Computed values

| crystal | space group | case | method | remark | result | expt. |
|---|---|---|---|---|---|---|
| TiAl2 | Pmmn | neutral Al-on-Ti antisite, 24-atom cell, Al-rich | TPSS | doubtful: it includes the strain energy of another functional's geometry | defect formation energy -0.5 eV | - |
| GaAs | P4<sub>2</sub>/mnm | - | DFT-PBEsol | - | calculated band gap 0.5 eV | GaAs (phase not stated): band gap = 1.4 eV (direct, absorption edge) |
| Ag<sub>2</sub>YBa | P4/mmm | - | DFT-PBEsol | - | energy of formation -0.3 eV per atom | - |
| Pd<sub>2</sub>Co | C2/m | - | EAM (force field) | - | volume 14 Å³ per atom | - |
| Tl<sub>2</sub>KBr<sub>3</sub> | Immm | - | mBEEF | doubtful | mean electron mass 0.54 electron masses | - |
| Au<sub>2</sub>Mg<sub>4</sub>Ca | P4<sub>2</sub>/mnm | Mg<sub>Au</sub><sup>×</sup>, calculated in a cell of 28 atoms | DFT-HSE06 | - | density of states within about 0.4 eV of the Fermi level 0.353 states/eV per atom | - |
| GaInMg<sub>4</sub>Rh<sub>6</sub> | I4/mmm | - | DFT-PBEsol | - | longitudinal speed of sound in a polycrystal 5.359 km/s; transverse speed of sound in a polycrystal 2.953 km/s; elastic Debye temperature 400.0 K | - |
| 1T-NbSe2 | P-3m1 | Pb substituting for Nb, 11.1% Pb | SOGGA | doubtful: a reported test of magnetic order or of stability may not show what is said of it | density of states within about 0.4 eV of the Fermi level 0.435 states/eV per atom | - |
| MnCo3 | P-6m2 | - | PET-OMat-S (machine-learned potential) | - | energy of formation 0.0 eV per atom | - |
| NbAlSrO<sub>5</sub> | C2/c | Sn<sub>Nb</sub>, site fraction 1/4 | TM | doubtful: it includes the strain energy of another functional's geometry | substitution energy 5.6 eV | - |
| CaNiGa2 | Cmcm | (110) surface, 3.7 Å film | r2SCAN+SOC | doubtful | density of states within about 0.2 eV of the Fermi level 0.543 states/eV per atom | - |
| BaMg2Ag2Ga2 | R-3m | Zn substituting for Ga, 1 in 8 | PET-OMAD-S (machine-learned potential) | - | substitution energy 0.4 eV | - |
| Ga<sub>5</sub>NiCoLa | Imm2 | - | DFT-r2SCAN | - | volume 17 Å³ per atom | - |
| Ni<sub>4</sub>ScLa | F-43m | V<sub>La</sub><sup>×</sup>, supercell size: 24 atoms, reference: pure elements | DFT-PBEsol | - | defect formation energy 0.9 eV | - |
| Sn<sub>4</sub>AgNi<sub>2</sub> | R-3m | (0001) surface, 8.8-Å-thick slab | r2SCAN+rVV10 | - | density of states within about 0.2 eV of the Fermi level 0.662 states/eV per atom | - |
| Pd<sub>2</sub>SrSiAs | I4mm | V<sub>As</sub><sup>×</sup>, supercell size: 25 atoms, reference: pure elements | DFT-PBEsol | - | defect formation energy 2.3 eV | - |
| NiCo<sub>5</sub>Se<sub>8</sub> | I-4m2 | - | DFT-HSE06 | doubtful: the cells may be in different spin or electronic states, so their differences needn't come from the stated change | density of states within about 0.4 eV of the Fermi level 0.401 states/eV per atom | - |
| D03 WTa<sub>3</sub> | - | (110) surface, 9.2-Å-thick slab | DFT-HSE06 | doubtful: it includes the strain energy of another functional's geometry | surface energy 2.8 J/m² | - |
| Si<sub>4</sub>C<sub>3</sub>Sn | R3m | (11-20) surface, 8.3-Å-thick slab | DFT-r2SCAN | - | work function 4.9 eV | - |
| Li5CrCl8 | Cmmm | - | DFT-r2SCAN | - | largest spin moment on one atom 2.955 μB | - |
| hexagonal close-packed Ba | - | - | DFT (LDA) | - | volume 53 Å³ per atom | Ba (Im-3m): volume = 62.50 Å³/atom (5 K, diffraction) |
| AlGa<sub>2</sub>Ta | - | thin (100)-oriented layer, ~11 Å thick ({110} of the parent tetragonal lattice) | HISS | - | calculated band gap 0.0 eV | - |
| Ga<sub>2</sub>InB<sub>2</sub>P<sub>5</sub> | R3m | - | DFT-r2SCAN | - | lattice constant a 3.657 Å; lattice constant c 45.92 Å | - |
| GeRhTe3 | - | neutral Rh vacancy in a sheet, 30-atom cell | DFT-PBEsol | doubtful: a missing or small moment may come from starting with too little spin, or none | work function 4.9 eV | - |